Q: What does r2SCAN give for TcMgCu₂O₄ [#15]?
A: The magnetic moment is 0.00 μB per atom.

Task: estimate the r²SCAN+rVV10 result for FeAl₄P₅O₂₀ [#2].
Answer: shear modulus 17 GPa and Young's modulus of elasticity 40 GPa

Q: What does HSE06 give for Li₄H₇N₃ [#5]?
A: The magnetic moment is 0.00 μB per atom.

Task: estimate the r2SCAN result for SnAgLa₃S₇ [#173].
Answer: clamped-ion permittivity ε_∞ computed with the r2SCAN functional 6.84

Task: estimate the PBE result for LuCs₂Cl₅ [#70].
Answer: crystal density 2.93 g/cm^3, decomposition energy (negative if stable) 48 meV atom⁻¹ and cohesive energy 3.77 eV atom⁻¹

Q: What does r2SCAN give for LiThON [P3m1]?
A: The computed minimum direct band gap is 3.46 eV.

Q: What does r2SCAN give for NiCoMn₂ [#225]?
A: The shear modulus is 109 GPa and the Young's modulus of elasticity is 274 GPa.

Task: estimate the r2SCAN result for Rb3Na2Gd5O10 [P-1].
Answer: V/N 16.8 Å3/atom

Q: What does HSE06 give for CaCuOBr [R-3m]?
A: The computed bandgap is 3.44 eV.

Task: estimate the r2SCAN result for RbPdF4 [P4/mmm].
Answer: magnetic moment 0.00 μB per atom

Q: What does r2SCAN give for Re₂La₅O₁₁ [#1]?
A: The site magnetic moment (max.) is 0.22 Bohr magnetons, the magnetisation μ_0M is 0.00 T and the E(lowest non-FM order) − E(FM) is -2 meV per magnetic atom.

Q: What does r²SCAN+U give for Sm2Mo2O7 [I41/a]?
A: The spin polarisation of the current along its most favourable direction is 0.0 %, the largest altermagnetic band splitting is 0.00 eV, the average altermagnetic (AM) splitting of opposite-spin bands is 0.000 eV and the energy gain of the most stable altermagnetic configuration over the lowest non-altermagnetic one is -38.2 meV per magnetic atom.

Q: What does r²SCAN+rVV10 give for MnSr₃Te₄ [#166]?
A: The magnetic moment is 0.00 μB per atom.

Task: estimate the r2SCAN result for ScCoGa [Pnma].
Answer: magnetic moment 0.00 μB per atom

Task: estimate the PBE result for LiB6 [Fm-3m].
Answer: computed minimum direct band gap 1.62 eV

Task: estimate the r²SCAN+rVV10 result for Sn₂InI₄Cl [#42].
Answer: magnetic moment 0.00 μB per atom

Q: What does r²SCAN+rVV10 give for TaAgTl₂S₄ [#15]?
A: The crystal density is 6.41 g/cm^3, the decomposition energy (negative if stable) is 5 meV atom⁻¹ and the cohesive energy is 4.28 eV atom⁻¹.

Q: What does r2SCAN give for Rh2MnSi [Fm-3m]?
A: The site magnetic moment (max.) is 3.82 Bohr magnetons, the magnetisation μ_0M is 1.11 T and the absolute spin polarisation at the Fermi level is 85 %.

Q: What does r2SCAN give for BaPbSiO₆Se [#1]?
A: The crystal density is 5.49 g/cm^3 and the decomposition energy (negative if stable) is 26 meV atom⁻¹.

Task: estimate the r²SCAN+rVV10 result for Zr2NS [P-3m1] (remark: the magnetic order is undecided).
Answer: site magnetic moment (max.) 0.04 Bohr magnetons, magnetisation μ_0M 0.04 T, absolute spin polarisation at the Fermi level 10 % and E(lowest non-FM order) − E(FM) 0.3 meV per magnetic atom

Q: What does PBE give for CuLaGe [#194]?
A: The magnetic moment is 0.00 μB per atom.

In experiments on Li3Bi (Fm-3m), the density is 5.03 g/cm³ (X-ray density).
Task: estimate the r2SCAN result for Li3Bi [R3m].
Answer: crystal density 4.59 g/cm^3 and cohesive energy 2.37 eV atom⁻¹

Q: What does r2SCAN give for TiNaKO₃ [#15]?
A: The magnetic moment is 0.00 μB per atom.

Q: What does r²SCAN+rVV10 give for PbTl₂Te₂ [#164]?
A: The formation energy from the elements is -0.37 eV atom⁻¹.

In the lab, Fe0.5Cr0.5 (alloy, Im-3m) shows a saturation moment per atom of 0.93 μB (saturation magnetisation at 0 K).
Task: estimate the PBE result for CrFe [P4/mmm].
Answer: site magnetic moment (max.) 1.11 Bohr magnetons, magnetisation μ_0M 0.37 T, absolute spin polarisation at the Fermi level 18 % and E(lowest non-FM order) − E(FM) 28 meV per magnetic atom

Q: What does HSE06 give for AlAsO₃ [#182]?
A: The computed bandgap is 4.98 eV.

Task: estimate the r2SCAN result for Tl₄Pd₃Cs₃ [#156].
Answer: magnetic moment 0.00 μB per atom

Task: estimate the PBEsol result for Nb₃Ba₂RbO₁₀ [#1].
Answer: crystal density 5.77 g/cm^3

Task: estimate the PBE result for YIrPtSi2 [P4/nmm].
Answer: V/N 17.0 Å3/atom

Q: What does r²SCAN+rVV10 give for CaKBr₃ [#62]?
A: The V/N is 32.4 Å3/atom.

Task: estimate the r²SCAN+rVV10 result for NbSbTe₂ [#164].
Answer: formation energy from the elements -0.34 eV atom⁻¹

Q: What does HSE06 give for Y₂TlCl₇ [#1]?
A: The formation energy from the elements is -2.24 eV atom⁻¹.